First-principles data

Compound & Space group & Case & Theory & Remark & Volume [Å³/atom] & measured \\
\hline
Hg₃Be₂Se₅ & R3m & - & PBEsol & - & 24 & - \\
CoPt2Cu & C2/m & - & EAM (force field) & - & 13 & - \\
tetragonal CaCl₂ & - & - & PET-MAD-S 1.6 (machine-learned potential) & - & 29 & CaCl2 (Pnnm): volume = 28.09 Å³/atom (diffraction) \\
NaCuSe & P6₃/mmc & - & PBEsol & - & 20 & NaCuSe (P4/nmm): volume = 19.11 Å³/atom (diffraction) \\
Mn₂SiSe₄ & Cmmm & - & MACE-MPA-0 (machine-learned potential) & - & 21 & - \\
RhAuCuZn & Pmmm & - & rev-vdW-DF2 & - & 14 & - \\
NbVMo₄ & Cmmm & - & HSE06 & - & 15 & - \\
HfIr & P4/mmm & - & PBEsol & - & 17 & - \\
ordered Ba₀.₇₅Ca₀.₂₅Te & Cmmm & +1% (001) biaxial strain & PET-MAD-S 1.6+D3(BJ) (machine-learned potential) & - & 41 & - \\
TiCoPtGa & I4̄m2 & at 2 GPa & HSE06 & - & 13 & - \\
TaNb₂ & Cmcm & - & r²SCAN+SOC & - & 18 & - \\
Cu₂SnGeO₆ & Pmm2 & - & rVV10 & not the ground state; doubtful: two programs disagree under rVV10 & 13 & - \\
tetragonal TaNi₃ & - & - & HSE06 & - & 12 & volume = 12.26 Å³/atom (diffraction) \\
MgHg₅S₂Te₄ & P3m1 & - & MACE-MPA-0 (machine-learned potential) & - & 33 & - \\
TlGaSSe & P63mc & - & PET-MAD-S 1.6+D3(BJ) (machine-learned potential) & - & 26 & - \\
ordered Hf₀.₅Zr₀.₅Cu₂ & F4̄3m & - & vdW-DF & - & 16 & - \\
Rb₂Mg₂PSb & P4mm & - & vdW-DF-C09 & - & 30 & - \\
MgTiCuZn & F4̄3m & - & PET-MAD-S 1.6 (machine-learned potential) & - & 15 & - \\
AlScIn₂N₄ & I4/mmm & at 8 GPa & r2SCAN & - & 11 & - \\
Li₃Nb₃Fe₂OsSn₃ & Imm2 & - & HSE06 & - & 15 & - \\
CsLuS2 & P63/mmc & - & WC & - & 27 & - \\
La₄Cr₄SeS & C2/m & - & HISS+SOC & not the ground state; doubtful & 24 & - \\
SrHfPt₂ & P4/mmm & - & HSE06 & - & 22 & - \\
CuS₂ & Pnnm & - & HISS & - & 16 & CuS2 (P21): volume = 15.46 Å³/atom (293 K, diffraction) \\
NiCuIn₄ & P4/mmm & at 1.5 GPa & r²SCAN+SOC & - & 20 & - \\
K₃RbLi₂Bi₂ & Pm & - & HISS & - & 39 & - \\
AuGePSe & R3m & - & HSE12s & - & 23 & - \\
Rb2AsPSe6 & Imm2 & - & MS2 & - & 33 & - \\
KCsS & P6₃/mmc & - & PBEsol & - & 33 & - \\
In₄PAsSb₂ & Amm2 & - & PET-MAD-S 1.6 (machine-learned potential) & - & 31 & - \\
Ga & Cmcm & - & rVV10 & - & 20 & volume = 18.68 Å³/atom (257 K, diffraction) \\
Ta₂V₃ & Fmmm & - & HSE06 & - & 15 & - \\